Simulation summary

HSE06@PBE gives GaRbO2 [#227] ((001) plane strained biaxially by +1%) a theoretical band-gap energy of 4.24 eV.
DFT-PBE gives ordered CrW0.5Mo0.5N2 [#156] (under biaxial strain of -3% in the (0001) plane, other dimensions fixed) a DOS near EF (about ±0.2 eV) of 0.509 states/eV per atom, a strain energy Es of 45.27 meV/atom and a ⟨σ∥⟩ (tension positive) of -27.86 GPa.
DFT-PBE gives a freestanding sheet of CdBr2 (remark: without LO-TO splitting) a highest optical phonon frequency at Γ of 170 cm-1.
DFT-r2SCAN predicts that YCo6Ge6 [P6/mmm] (on the lattice of ScCo6Ge6) has a DOS near EF (about ±0.4 eV) of 0.521 states/eV per atom.
DFT-PBEsol predicts that WHfO5 [#5] ((100) plane strained biaxially by +3.6%) has an effective mass of electrons of 1.88 m_0.
DFT-PBEsol predicts that cotunnite (PbCl2) [#62] ((010) plane strained biaxially by +3.6%) has a strain energy Es of 5.991 meV/atom and a ⟨σ∥⟩ (tension positive) of 1.011 GPa.
DFT-PBE predicts that NbZrPb2O6 [#225] has a DOS near EF (about ±0.2 eV) of 0.356 states/eV per atom.
DFT-PBE gives GaN [#42] (1.5 GPa) (remark: doubtful: it includes the strain energy of another functional's geometry) an enthalpy with the P63/mmc phase taken as zero of -37.00 meV/atom.
DFT-PBEsol gives PbCs2GeI6 [#225] ((001) plane strained biaxially by +1%) a V/N of 44.9 Å^3/atom.
PBEsol0 gives Au7TlO4 [#12] a theoretical smallest direct gap of 2.532 eV.
rev-vdW-DF2 gives RePtSe4 [#156] (4.5 GPa) a DOS near EF (about ±0.2 eV) of 0.577 states/eV per atom, a spin polarisation near the Fermi level of 72.69 % and a maximum local spin moment of 0.822 μ_B.
DFT-PBEsol predicts that cubic AlLaO3 [#221] ((001) plane strained biaxially by +0.8%) has a lowest zone-center optical phonon frequency (negative if imaginary) of 139.6 cm-1.
rSCAN predicts that MgSiN2 [R3m] (-3% biaxial strain in the (0001) plane) has an effective mass of electrons of 0.40 m_0.
PET-OMat-S (machine-learned potential) predicts that MnBi [P63/mmc] has a V/N of 23.2 Å^3/atom. In the lab, MnBi (P63/mmc) shows a volume of 24.50 Å³/atom (diffraction).
DFT-r2SCAN predicts that HfVN2 [Pmmn] has a lowest zone-center optical phonon frequency (negative if imaginary) of 138.3 cm-1.
DFT-PBEsol gives NiCrSe2 [#164] (uniaxial strain ∥ [1-100]: +0.8%) a mean transverse normal strain of -0.257 %.
WC predicts that MoSiC2 [#156] ((10-10) plane strained biaxially by +1%) has a theoretical band-gap energy of 0.00 eV.
DFT-r2SCAN predicts that ordered Sn0.2Ge0.1Si0.7 [#160] ((0001) plane strained biaxially by -1.5%) has a DOS near EF (about ±0.2 eV) of 0.083 states/eV per atom, a strain energy Es of 5.900 meV/atom and a ⟨σ∥⟩ (tension positive) of -2.770 GPa.
DFT-PBEsol predicts that Zr2PbBaO6 [#25] has a lowest zone-center optical phonon frequency (negative if imaginary) of 44.14 cm-1, a mean high-frequency relative permittivity of 5.470 and a n∞ (orientational average) of 2.339.
DFT-PBE gives Hf2ZrNbO8 [Pmm2] (+2.4% biaxial strain in the (010) plane, other dimensions held) a strain energy Es of 13.34 meV/atom and a ⟨σ∥⟩ (tension positive) of 7.302 GPa.
DFT (LDA) gives GaZn2AgO4 [#10] (uniaxial strain ∥ [001]: +2.4%) a reciprocal of the direction-averaged inverse hole effective mass of 0.592 m_0.
DFT-r2SCAN predicts that ordered MgS0.25Se0.5Te0.25 [#8] has a ρ_calc of 3.203 g cm⁻³, an average nearest-neighbor distance of 2.541 angstrom, a lattice parameter a of 14.04 angstrom, a cell length b of 4.244 angstrom, a unit-cell parameter c of 7.340 angstrom and a conventional unit cell angle β of 100.4 deg.
DFT-PBEsol predicts that SnSi3 [P-4m2] (+3.6% shear strain between [001] and [100]) (remark: doubtful: the gap is so narrow that the bands may be crossed or inverted) has a theoretical band-gap energy of 0.02 eV.
DFT-PBEsol gives α-WP2 ([010]–[001] shear strain: +2.25%) a DOS near EF (about ±0.2 eV) of 0.268 states/eV per atom, a strain energy Es of 1.865 meV/atom and a stress in shear of 1.828 GPa.